Simulation summary

PbTi2O6 (space group C2/m) was studied in Boltzmann equation in the hybrid HSE06, where its relative weight of the Wigner coherence term in κ_lat at room temperature (BTE with the HSE06 hybrid functional) equals 10.01 %, its κ_lat anisotropy (most conductive over least conductive direction) at room temperature in HSE06 equals 1.53, its phonon thermal conductivity κph at room temperature in the direction of poorest heat conduction, calculated with HSE06 equals 4.49 W m⁻¹ K⁻¹, its average frequency-normalised phonon broadening at room temperature at the HSE06 level equals 3.3 % and its average κL at room temperature (HSE06, BTE) equals 5.38 W m⁻¹ K⁻¹.
tetragonal WSi2 was studied in revTPSS, where its cell volume per atom equals 13.3 Å³/atom. As measured, it has a volume of 13.48 Å³/atom (diffraction).
Within HSEsol, WSb14O24 (space group P1) is found to have a cell volume per atom of 17.4 Å³/atom.
chalcopyrite BeGeP2 was studied in r2SCAN with independent particles and HSE06's gap, where its polarization-dependent absorption edge shift equals 0.01 eV and its independent-particle electronic dielectric constant equals 9.26.
Pb3MoO6 (space group C2/c) was studied in r2SCAN+rVV10, where its cell volume per atom equals 16.7 Å³/atom.
Within HSE06 hybrid DFT, Cl (space group Cmce) is found to have a magnetization M of 0.00 μB/atom.
Within r2SCAN+rVV10, In4As3S(213) surface (space group I-42m) is found to have a surface energy γ of 0.49 J m⁻².
ThFe2Al10 (space group Cmcm) was studied in r2SCAN meta-GGA, where its bulk modulus K equals 101 GPa.
Within Boltzmann equation in r2SCAN+U, BaCu3O4 (space group Cmmm) is found to have an off-diagonal share of the phonon thermal conductivity at room temperature in an r2SCAN+U BTE calculation of 6.46 % and an average frequency-normalised phonon broadening at room temperature at the r2SCAN+U level of 2.6 %.
ScSbS3 (space group Pnma) (temperature: 300) was studied in r2SCAN+rVV10, where its r2SCAN-BTE phonon thermal conductivity at room temperature, maximised over all directions equals 5.29 W m⁻¹ K⁻¹, its isotopically pure average lattice thermal conductivity at room temperature (r2SCAN, BTE) equals 2.67 W m⁻¹ K⁻¹, its relative weight of four-phonon processes in the scattering of heat-conducting phonons at room temperature (r2SCAN Boltzmann transport) equals 11.2 %, its phonon MFP at 50% of cumulative κL at room temperature from the Boltzmann transport equation with r2SCAN equals 13.1 nm, its BTE-calculated LTC along the a axis at room temperature using r2SCAN equals 1.50 W m⁻¹ K⁻¹ and its BTE-calculated b-direction phonon thermal conductivity κph at room temperature in r2SCAN equals 5.29 W m⁻¹ K⁻¹.
Within r2SCAN+U, NiTe2O5 (space group Pnma) is found to have a largest site-resolved magnetic moment of 1.70 μ_B, a volume magnetization μ0M of 0.00 T and a lowest energy among non-FM spin configurations, referenced to FM of -4 meV per magnetic atom.
Within r2SCAN+D4, tetradymite (Bi2Te2S) (space group R-3m) is found to have a static dielectric constant of 60.5.